Measurements on C2NS2Cl3 (P212121) find a volume of 20.87 Å³/atom (193 K, diffraction).
Task: estimate the r²SCAN+D4 result for C$_2$NS$_2$Cl$_3$ (space group P2$_1$, monoclinic).
Answer: volume 21 Å³/atom

Q: What does DFT-HSE06 give for VNaN$_2$ (space group R-3m, rhombohedral)?
A: The theoretical band gap is 0.3 eV.

Q: What does DFT-r2SCAN give for Fe$_2$Mn$_4$Si$_3$ (space group Amm2, orthorhombic)?
A: The net magnetic moment is 1.8 μB/atom.

Q: What does DFT-r2SCAN give for Li2NiGa (space group F-43m)?
A: The net magnetic moment is 0.0 μB/atom.